| Compound | Symmetry | Method | Remark | Calculated band gap [eV] | experiment |
|---|---|---|---|---|---|
| AuAgF6 | No. 149 | HSE | - | 1.48 | - |
| P4S5 | P21 | HSE | - | 3.18 | - |
| Cr2Ag2GeS6 | No. 12 | HSE | - | 2.06 | - |
| C4H12Cl4Se2Te | No. 14 | HSE | - | 2.31 | - |
| ThCuBaS4 | No. 11 | HSE | - | 0.00 | - |
| BaAs2Te4 | No. 43 | r²SCAN+rVV10 | - | 0.50 | - |
| FeP5O15 | No. 11 | HSE | - | 2.51 | - |
| BiTm2Na3Te6 | No. 12 | HSE | 4f levels left out | 2.60 | - |
| Rh4Mg7La3 | No. 12 | r²SCAN | - | 0.00 | - |
| natrite (disodium carbonate) | - | GW (G0W0@r²SCAN) | - | 8.01 | - |
| monoclinic praseodymium aluminium borate | - | HSE | 4f levels left out | 6.83 | - |
| C6H16CaN14O10 | No. 2 | HSE | - | 2.29 | - |
| PaSc3K4S8 | No. 166 | HSE | - | 0.00 | - |
| Sc5Cu2Sb | I4/mcm | r²SCAN | - | 0.00 | - |
| GaMoF6 | R-3 | HSE | - | 4.34 | - |
| MnMoN2 | Pbcm | GW (G0W0@r²SCAN) | - | 0.84 | - |
| ScBi2Ba3O9 | No. 164 | r²SCAN | - | 0.00 | - |
| NpPbTl2F8 | No. 119 | HSE | - | 3.46 | - |
| ReAgKCl6 | No. 163 | r²SCAN+rVV10 | - | 1.76 | - |
| AlGaO3 | No. 33 | HSE | - | 5.45 | AlGaO3 (alloy, R-3c): band gap = 6.45 eV (film, XPS energy-loss onset) |
| CoTa2O6 (cobalt(II) tantalate) | No. 150 | HSE | - | 3.89 | CoTa2O6 (trirutile, P42/mnm): band gap = 3.22 eV (powder, UV-Vis diffuse reflectance) |
| NpOBr | P4/nmm | HSE | - | 2.66 | - |
| Ti3BrCl7 | No. 1 | HSE | - | 1.53 | - |
| ZnIn2Te4 | I-4 | GW (G0W0@r²SCAN) | - | 1.94 | band gap = 1.4 eV (indirect, photoconductivity) |
| Tl3FrCl8 | No. 164 | HSE | - | 2.99 | - |
| PdNdSb | No. 194 | HSE | 4f levels left out | 0.00 | - |
| CrInCdS4 | No. 74 | r²SCAN | - | 1.63 | - |
| Pd2Ni2Ti3P4 | No. 6 | HSE | - | 0.00 | - |
| Cr2MgF12 | No. 2 | HSE | - | 2.68 | - |
| Rb2AgCdBr5 | Cmc21 | HSE | - | 3.13 | - |
| NH4CsF2 | No. 62 | HSE | - | 7.72 | - |
| ZrCrCeO6 | No. 102 | HSE | - | 1.97 | - |